First-principles data

Within optB88-vdW, orthorhombic LiSi₂N₃ (space group Cmc2₁, orthorhombic) is found to have a cell volume per atom of 10.0 A^3/atom. Within r²SCAN+D3(BJ), monoclinic Se₂S (space group C2, monoclinic) (remark: doubtful: it relaxed to a cell whose proportions differ from the given one's by over 8%) is found to have a cell volume per atom of 26.2 A^3/atom. Within PBE+D3(BJ), hexagonal ordered In₀.₅Ga₀.₅S (space group P6₃mc, hexagonal) is found to have a cell volume per atom of 23.8 A^3/atom. orthorhombic CoReP (space group Pnma, orthorhombic) was studied in DFT-PBE, where its cell volume per atom equals 11.9 A^3/atom. monoclinic ordered AlAs₀.₆Sb₀.₄ (space group C2, monoclinic) was studied in DFT-PBE, where its cell volume per atom equals 26.0 A^3/atom. orthorhombic Bi₄O₄Cl₃Br (space group Amm2, orthorhombic) was studied in optB88-vdW, where its cell volume per atom equals 20.2 A^3/atom. Within DFT-PBE, rhombohedral Ga₄CdAs₄Se (space group R3m, rhombohedral) is found to have a cell volume per atom of 24.8 A^3/atom. Within revPBE, 3C-silicon carbide (space group F-43m, cubic) is found to have a cell volume per atom of 10.7 A^3/atom. Experimentally, it has a volume of 10.35 Å³/atom (diffraction).